HSE06@PBE run on alpha-platinum(IV) oxide [P-3m1, no. 164], 2D form, layer number N = 1 finished: calculated lowest direct bandgap = 3.758 eV
DFT (PBE) run on 2H-carborundum, at a (0001) biaxial strain of +1.5% finished: unit-cell parameter a = 3.136 Å, unit-cell parameter c = 5.070 Å [expt.: unstrained SiC (α, hexagonal, P63mc): a = 3.082, c = 5.039 Å]
DFT (PBEsol) run on Ni5AgIn6 [Pmmm], Cd substituting for In (next to 2 Ag and 4 Ni), 16.7% Cd finished: density of electronic states g(E) within roughly 0.4 eV on either side of the Fermi level = 0.582 states/eV per atom
DFT (PBE) run on hexagonal cadmium(II) sulfide [P63mc, no. 186], (10-10) surface, d_slab = 10.9 Å finished: VBM depth below vacuum = 5.77 eV [expt.: CdS (phase not stated): ionisation energy = 7.26 eV (photothreshold)]
DFT (PBEsol) run on monoclinic Mg2Cd2SeTe3 [C2, no. 5] finished: heat of formation = -0.67 eV per atom
MACE-MPA-0 (machine-learned potential) run on famatinite-type Cu3SbSe4, W on the Sb site, sublattice concentration 1/4 finished: substitution energy E_sub = 0.37 eV
HSE06@PBE run on Ga2AlP3 [P3m1], (11-20) surface, 5.7 Å film finished: electron affinity (EA) = 4.88 eV
MACE-MPA-0 (machine-learned potential) run on M'-lutetium orthotantalate [P2/c, no. 13], (010) surface, d_slab = 16.2 Å finished: surface energy γ = 0.80 J/m²
DFT (r2SCAN) run on GaAlN2 [P3m1], Sn substituting for Al (site 2 of 2), 1 in 8 finished: unit-cell parameter a = 3.177 Å, unit-cell parameter c = 10.33 Å, average distance from the dopant site to its 4 nearest neighbors = 2.107 Å, volumetric strain based on volume per atom = 3.574 %
DFT (PBE) run on tetragonal HfNbN2 [P4/mmm, no. 123] (remark: doubtful: it includes the strain energy of another functional's geometry) finished: ΔH_mix relative to HfN (Fm-3m) and NbN (Fm-3m) = 7.192 meV per atom
DFT (PBE) run on InGaSeTe, neutral Se-on-Te antisite in a sheet, pure-element reservoirs, 36-atom supercell finished: formation energy E_f = -0.60 eV
PBE+D3(BJ) run on rhombohedral zirconium(I) chloride [R-3m, no. 166], 2D form, layer number N = 1 finished: energy of cleavage = 0.33 J/m²
DFT (PBEsol) run on tetragonal SnGeO4 [P-421m, no. 113], (100) surface, d_slab = 9.2 Å finished: surface energy γ = 1.14 J/m²
HSE06@PBE run on monoclinic GaAlO3 [Cc, no. 9], N on the O site (next to 1 Al and 2 Ga), sublattice concentration 1/24 (remark: doubtful) finished: calculated widest band gap in the vicinity of the Fermi level = 3.085 eV [expt.: GaAlO3 (alloy, R-3c): band gap = 6.45 eV (film, XPS energy-loss onset)]
DFT (PBE) run on rh-indium sesquioxide, (0001) surface, d_slab = 9.8 Å finished: VBM depth below vacuum = 6.42 eV [expt.: In2O3 (Ia-3): ionisation energy = 8.15 eV]
SCAN run on tetragonal LaIrSi3 [I4mm, no. 107], Al on the Si site (5-fold site), 6.67% Al-doped finished: density of electronic states g(E) within roughly 0.4 eV on either side of the Fermi level = 0.288 states/eV per atom
DFT (r2SCAN) run on SnGe4 [C2/m], neutral Sn-on-Ge antisite (site 2 of 4), 30-atom cell finished: average outward displacement of the defect's nearest neighbors = 0.132 Å, max. displacement of host atoms = 0.135 Å
DFT (PBEsol) run on CdZnSe2 [P3m1], As substituting for Se (next to 3 Cd and 1 Zn), 1 in 18 (remark: doubtful) finished: M_tot per cell = 0.499 μ_B, largest on-site spin moment = 0.103 μ_B
DFT (PBE) run on orthorhombic GaAlNP [Pmm2, no. 25], neutral P monovacancy, 32-atom supercell (remark: doubtful) finished: density of electronic states g(E) within roughly 0.4 eV on either side of the Fermi level = 0.149 states/eV per atom
DFT (PBEsol) run on rhombohedral Sb3As4P [R3m, no. 160] finished: ΔH_mix relative to AsP (R3m) and SbAs (R3m) = 39.85 meV per atom
HSE06@PBE run on beta-digallium triselenide, (010) surface, d_slab = 17.5 Å finished: electron affinity (EA) = 3.76 eV
DFT (PBEsol) run on tetragonal HfTiTa2O8 [I4/mmm, no. 139] finished: heat of formation = -2.91 eV per atom
PBE+D3(BJ) run on Janus PtSSe [P3m1, no. 156] finished: unit-cell parameter a = 3.680 Å, unit-cell parameter c = 4.684 Å, ρ_calc = 9.255 g/cm^3, mean NN distance = 2.453 Å, average interlayer distance d = 4.684 Å
DFT (r2SCAN) run on tetragonal BaLiAgGeSe4 [I-4, no. 82] finished: unit-cell parameter a = 7.069 Å, unit-cell parameter c = 8.434 Å